Simulation summary

We ran BEEF-vdW on Ba3InO (space group Pm-3m) and found that its Poisson's ratio (Hill average) is 0.287, its longitudinal speed of sound in a polycrystal is 3.142 km/s, its transverse speed of sound in a polycrystal is 1.717 km/s and its elastic Debye temperature is 175.7 K.

We ran GGA-PBEsol on rubidium yttrium chloride (Rb3YCl6) (space group R-3) and found that its static dielectric constant is 6.1.

When sodium thallium aluminum fluoride (NaTl2AlF6) (space group Fm-3m) is calculated with GGA-PBEsol, the computed smallest direct gap is 4.288 eV.

When Pd3TeS3Se2 (space group P3m1) (same cell size and shape as Pt3TeS3Se2) is calculated with HSE06+D3(BJ), the density of states within about 0.2 eV of the Fermi level is 0.262 states/eV per atom.

When indium iron chloride (InFeCl6) (space group P-1) is calculated with r²SCAN, the highest zone-centre vibration of the computed cell is 315.7 cm⁻¹.

When titanium platinum sulfide (TiPtS4) (space group P-3m1) (same cell size and shape as TiPtSe4) is calculated with HSE06+D3(BJ), the lowest optical phonon at the zone centre (negative if imaginary) is 30.09 cm⁻¹.

When Y4Se3O4 (space group Amm2) is calculated with PBEsol0 (remark: doubtful: the k-mesh, or the interpolation on it, may be too coarse), the computed band gap is 2.78 eV.

When zinc yttrium nitride (ZnY3N) (space group Pmmm) is calculated with r²SCAN, the density of states within about 0.2 eV of the Fermi level is 0.629 states/eV per atom, the Drude plasma energy (mean over directions) is 2.980 eV and the resistivity times mean free path, ρλ (mean over directions) is 21.25 10⁻¹⁶ Ω m².

We ran PET-OMat-S (machine-learned potential) on cesium vanadium nitride (CsVN2) (space group Fd-3m) and found that its volume is 18.5 Å³ per atom.

Measurements on unstrained ZnO (P63mc) find a thermal conductivity of 0.6 W/(cm K) and a thermal conductivity of 55 W/(m K) (along c, 295 K, time-domain thermoreflectance). Measurements on unstrained ZnO (wurtzite, P63mc) find a thermal conductivity of 60 W/(m K) (in the basal plane). When rock-salt ZnO (-0.75% strain applied along the [001] axis) is calculated with PET-OMat-S+D3(BJ) (machine-learned potential), the mean lattice thermal conductivity at 300 K is 8.188 W/(m K), the lattice thermal conductivity across the c axis at 300 K is 8.137 W/(m K), the lattice thermal conductivity along the c axis at 300 K is 8.288 W/(m K) and the mean lattice thermal conductivity at 300 K with a single isotope of each element is 8.278 W/(m K).

When ScCu2Al (space group Fm-3m) is calculated with r²SCAN, the density of states within about 0.2 eV of the Fermi level is 0.371 states/eV per atom, the mean Fermi velocity is 5.939 10⁵ m/s, the Drude plasma energy (mean over directions) is 5.161 eV and the resistivity times mean free path, ρλ (mean over directions) is 12.39 10⁻¹⁶ Ω m².

When zirconium titanium vanadium oxide (ZrTiV2O8) (space group P1) is calculated with HSE, the computed band gap is 2.24 eV.

We ran PET-MAD-S 1.6 (machine-learned potential) on NaO3At (space group R3c) and found that its volume is 15.5 Å³ per atom.

When barium palladium aluminum silicide (BaPdAlSi2) (space group I-4m2) is calculated with SevenNet-0 (machine-learned potential), the formation energy is -0.57 eV per atom.

When Cd2Si2PAs3 (space group C2) is calculated with r²SCAN, the formation energy is -0.23 eV per atom.

When Ti2RuAl3 intermetallic (space group P3m1) is calculated with HSE, the formation energy is -0.25 eV per atom.

In experiments on Al0.25Ga0.25In0.5P (alloy, F-43m), the band gap is 2.25 eV (disordered alloy, at direct-indirect crossover composition). We ran GGA-PBEsol on indium gallium aluminum phosphide (In2GaAlP4) (space group R3m) and found that its computed band gap is 0.90 eV.

When Pb2SnGeP4 (space group I-4) (on the lattice of Cd2SnGeP4) is calculated with PET-MAD-S 1.6 (machine-learned potential) (remark: without LO-TO splitting), the highest zone-center phonon is 402 cm⁻¹.

When ullmannite-type IrSbSe is calculated with HSE, the computed band gap is 1.92 eV.

We ran PET-OMAD-S (machine-learned potential) on Cs2MgBr4 (space group I4/mmm) and found that its formation energy is -1.82 eV per atom.

We ran MN12-SX on strontium gold antimonide (Sr2AuSb) (space group Amm2) and found that its computed smallest direct gap is 0.388 eV.

In experiments on unstrained CrSi2 (phase not stated), the band gap is 0.3 eV (single crystal, thermal gap from resistivity slope, high-temperature resistivity). When chromium silicide (CrSi2) (space group Fddd) ((001) in-plane biaxial strain of +3%) is calculated with AM05 (remark: doubtful: the gap is so narrow that the bands may be crossed or inverted), the computed band gap is 0.08 eV.

When Y2PtAg (space group Fm-3m) is calculated with optPBE-vdW, the density of states within about 0.2 eV of the Fermi level is 0.685 states/eV per atom, the mean Fermi velocity is 5.161 10⁵ m/s, the shear modulus (Hill average) is 31.53 GPa, the Young's modulus (Hill average) is 84.70 GPa, the elastic constant C11 is 129.6 GPa and the elastic constant C12 is 70.04 GPa.

When calcium lithium indium sulfide (CaLi2InS4) (space group I-42m) is calculated with GGA-PBEsol (remark: without LO-TO splitting), the highest zone-center phonon is 424 cm⁻¹.

We ran HSE on lanthanum nickel oxide (LaNiO4) (space group P-1) (+2% strain applied along the [001] axis) and found that its magnetic moment is 0.17 μB per atom.

When lithium hafnium tungsten oxide (Li2HfWO6) (space group R-3) is calculated with PET-OMAD-S (machine-learned potential), the shear modulus (Hill average) is 85.07 GPa, the Young's modulus (Hill average) is 211.4 GPa, the elastic constant C11 is 247.8 GPa, the elastic constant C12 is 52.42 GPa, the elastic constant C13 is 98.21 GPa and the elastic constant C33 is 242.6 GPa.

We ran PET-OMat-S (machine-learned potential) on Hf4RuAl intermetallic (space group I422) and found that its formation energy is -0.30 eV per atom.

When SrPb2Bi intermetallic (space group P4/mmm) ((110) in-plane biaxial strain of +1.6%, no out-of-plane cell relaxation) is calculated with HSE (remark: doubtful), the density of states within about 0.2 eV of the Fermi level is 0.513 states/eV per atom.

When CClN (space group Pmmn) (at 3 GPa) is calculated with rMGGAC, the computed smallest direct gap is 6.616 eV.

When NiPt5Rh2 intermetallic (space group I4/mmm) is calculated with r²SCAN, the computed band gap is 0.00 eV.

We ran GGA-PBEsol on cobalt silicide (Co2Si) (space group Fm-3m) and found that its magnetic moment is 0.17 μB per atom.

We ran vdW-DF-cx on Ga4InN2As3 (space group R3m) (remark: doubtful: it includes the strain energy of another functional's geometry) and found that its formation energy is -0.01 eV per atom.